When trigonal RbAg₃Te₂ (P3̄m1) (+0.8% biaxial strain in the (0001) plane) is calculated with r²SCAN, the volume is 36.7 A^3/atom. Experiment gives unstrained RbAg3Te2 (C2/m) a volume of 28.47 Å³/atom (diffraction).
When orthorhombic WAlO₄ (Cmmm) (+3.6% biaxial strain in the (010) plane, other dimensions held) is calculated with mBEEF, the electronic DOS in a window of about ±0.2 eV centered on the Fermi energy is 0.187 states/eV per atom, the E(ε) − E(0) is 48.38 meV atom⁻¹ and the half-trace of the in-plane stress tensor (compression negative) is 20.45 GPa.
We ran LDA on Al3Ga5C2O8 (P1) and found that its volume is 12.9 A^3/atom.
When CaInAlGe2 (P3m1) is calculated with HSE06, the formation enthalpy is -0.33 eV per atom.
When hexagonal Si₂CGe (P6₃mc) is calculated with LAK, the volume is 15.8 A^3/atom.
When orthorhombic HfLuB₄ (Pmmm) is calculated with r²SCAN, the electronic DOS in a window of about ±0.2 eV centered on the Fermi energy is 0.178 states/eV per atom, the shear modulus (VRH average) is 220.3 GPa, the Young's modulus E in the Hill approximation is 495.5 GPa, the polycrystalline Poisson's ratio ν (Hill average) is 0.125, the longitudinal sound speed in the polycrystalline material is 6.996 km s⁻¹ and the shear sound speed (polycrystalline) is 4.581 km s⁻¹.
We ran PBEsol on Cs2BaCd2Se4 (C2/m) (+3.6% uniaxial strain along [100]) (remark: without LO-TO splitting) and found that its highest phonon wavenumber at q = 0 (without LO–TO splitting) is 191 cm⁻¹.
We ran HSE06+D3(BJ) on stibnite Sb2S3 (Pnma) (+1.5% biaxial strain in the (001) plane) and found that its calculated energy band gap is 1.81 eV. As measured, unstrained Sb2S3 (stibnite, Pnma) has a band gap of 1.72 eV.